Crystal	Symmetry	Case	lab value	Functional	Remark	Result
WMo2Se6	Cm, monoclinic	at a pressure of 1.5 GPa	-	GFN1-xTB (tight binding)	doubtful: it relaxed to a cell whose proportions differ from the given one's by over 8%	min. optical phonon freq. at Γ (imag. as negative) 83.89 cm-1
NaCl-type CsF	-	biaxially strained by +2.25% in the (001) plane, cell otherwise fixed	-	DFT-PBEsol	-	computed direct band gap 5.559 eV
rutile SnO2	-	ε_biax = +1% in the (100) plane	-	DFT-HSE06	-	min. optical phonon freq. at Γ (imag. as negative) 135.6 cm-1
Ti3HfSi2C6	P3m1, trigonal	-	-	DFT-r2SCAN	-	E_form -0.27 eV per atom
Sc2S2Se	Immm, orthorhombic	-	-	DFT-PBEsol	-	E_form -1.87 eV per atom
Au2AgZn	P4/mmm	at 6 GPa	-	AM05	-	density of states within about 0.2 eV of the Fermi energy 0.266 states/eV per atom; avg. Fermi velocity vF 10.58 10⁵ m/s
ScBr2Cl	C2/m, monoclinic	-	-	r2SCAN+D3(BJ)	-	hole eff. mass (directional harmonic avg.) 1.161 m_0; highest phonon frequency at q = 0 for the cell used in the calculation 326.2 cm-1
rock salt NaCl	-	ε_biax = +1.6% in the (110) plane	-	WC	-	strain energy Es 1.313 meV per atom; average in-plane stress (σxx + σyy)/2 (tensile > 0) 0.747 GPa
BaSnF6	R-3m	-	-	DFT-PBEsol	-	static dielectric constant ε0 10.4
GaAl2B2P5	Cm, monoclinic	-	-	PET-OMAD-S (machine-learned potential)	-	atomic volume 16.3 Å^3/atom
Al2CuAgSe4	I-42m, tetragonal	-	-	M11-L	-	computed E_gap 1.30 eV
Al5Cu	P2/m, monoclinic	-	-	MS-PBEl	-	computed E_gap 0.00 eV
PbReF6	R-3	-	-	DFT-r2SCAN	doubtful: it relaxed to a cell whose proportions differ from the given one's by over 8%	E_form -2.42 eV per atom
Pd2MgCaO6	Amm2, orthorhombic	-	-	SevenNet-l3i5+D3(BJ) (machine-learned potential)	without LO-TO splitting	highest Γ-point phonon frequency 622 cm-1
HgGa2Se2	R-3m	-	-	DFT-r2SCAN	-	electron effective mass m* 0.15 m_0
Ga3AlBa4O10	Fmm2, orthorhombic	-	-	MACE-MPA-0 (machine-learned potential)	-	atomic volume 15.7 Å^3/atom
CaYCu2Ge2	P-3m1	-	-	HSEsol	-	computed E_gap 0.00 eV
WTa5	P4/mmm, tetragonal	-	-	MS-PBEl	-	computed E_gap 0.00 eV
SrNa4As2	R-3m, rhombohedral	-	-	r2SCAN+SOC	-	hole eff. mass (directional harmonic avg.) 0.335 m_0
CuAu-ordered Ga0.5Al0.5N	P-4m2, tetragonal	[100], [001] shear strain component = +2.25%	-	DFT-HSE06	-	computed E_gap 4.18 eV
NiO	R-3m, rhombohedral	-2% [1-100] uniaxial strain	unstrained NiO (R-3m): band gap 4.0 eV (powder, O K-edge x-ray emission and absorption)	DFT-HSE06	doubtful: the k-points may have missed a band edge, or a crossing of bands	computed E_gap 4.58 eV
Ga2ZnHf	P4/mmm, tetragonal	-	-	DFT-HSE06	-	elastic tensor component C13 62.75 GPa; elastic tensor component C33 220.0 GPa; elastic tensor component C44 63.13 GPa; Poisson's ratio (Hill) 0.239; longitudinal acoustic velocity (polycrystalline average) 4.580 km s⁻¹; polycrystalline shear wave velocity 2.681 km s⁻¹
Pt8Zr	I4/mmm, tetragonal	-	-	r2SCAN+SOC	-	E_form -0.51 eV per atom
AlGa2P2Sb	Cm	+2% biaxial strain in the (100) plane	-	TASK	-	computed direct band gap 1.694 eV